Calculated properties

celestine (strontium sulfate) in #62 | PET-OMATPES (a learned potential that was trained on r²SCAN), at its own relaxed structure and not DFT's | mean atomic volume 12.8 Å³ per atom; vs lab value: volume = 12.83 Å³/atom (diffraction)
rock-salt zirconium monocarbide in #225 | r²SCAN+rVV10 | mean atomic volume 13.0 Å³ per atom; vs lab value: volume = 12.98 Å³/atom (298 K, diffraction)
tetragonal cesium superoxide | r²SCANh | mean atomic volume 23.5 Å³ per atom; vs lab value: volume = 24.55 Å³/atom (diffraction)
CePt2 in Fd-3m | PBE0 | mean atomic volume 19.5 Å³ per atom